Crystal; Space group; experiment; Theory; Remark; Result
Mn₂Au₃Si (manganese gold silicide); P2₁/m; -; DFT-r2SCAN; -; "largest atomic moment 4.30 μB; magnetisation 0.00 T; size of the spin polarisation at Fermi level 0.00 %; lead of parallel spins over the best other order -94.2 meV per magnetic atom"
Mn₃SnN (manganese tin nitride); Cmcm; "Mn3SnN (Pm-3m): ordered moment 2.5 μB (powder, for Mn, 250 K, neutron diffraction); Mn3SnN (perovskite, Pm-3m): saturation moment per atom 0.396 μB (ferromagnetic, per Mn atom)"; DFT-r2SCAN; -; "largest atomic moment 3.34 μB; magnetisation 0.00 T; size of the spin polarisation at Fermi level 0.00 %; lead of parallel spins over the best other order -192 meV per magnetic atom"
K2MnAgH6; Fm-3m; -; DFT-r2SCAN; -; "largest atomic moment 3.19 μB; magnetisation 0.38 T; size of the spin polarisation at Fermi level 100 %; lead of parallel spins over the best other order 47 meV per magnetic atom"
Ti₇Ge (titanium germanide); Cm; -; DFT-r2SCAN; -; "largest atomic moment 0.67 μB; magnetisation 0.01 T; size of the spin polarisation at Fermi level 0.00 %"
La2MgNiO5; P21/m; -; r²SCAN+U; -; "largest atomic moment 1.67 μB; magnetisation 0.00 T; lead of parallel spins over the best other order -48.7 meV per magnetic atom"
CuCrTiO4; C2/m; -; r²SCAN+U; the magnetic order is undecided; "largest atomic moment 2.48 μB; magnetisation 0.08 T; lead of parallel spins over the best other order -2 meV per magnetic atom"
CrGe₂O₆; Fdd2; -; r²SCAN+U; the magnetic order is undecided; "largest atomic moment 1.78 μB; magnetisation 0.28 T; lead of parallel spins over the best other order 0.0 meV per magnetic atom"
TaFeAl₂ intermetallic; P3m1; -; DFT-r2SCAN; -; "largest atomic moment 2.32 μB; magnetisation 0.41 T; size of the spin polarisation at Fermi level 20 %; lead of parallel spins over the best other order 8 meV per magnetic atom"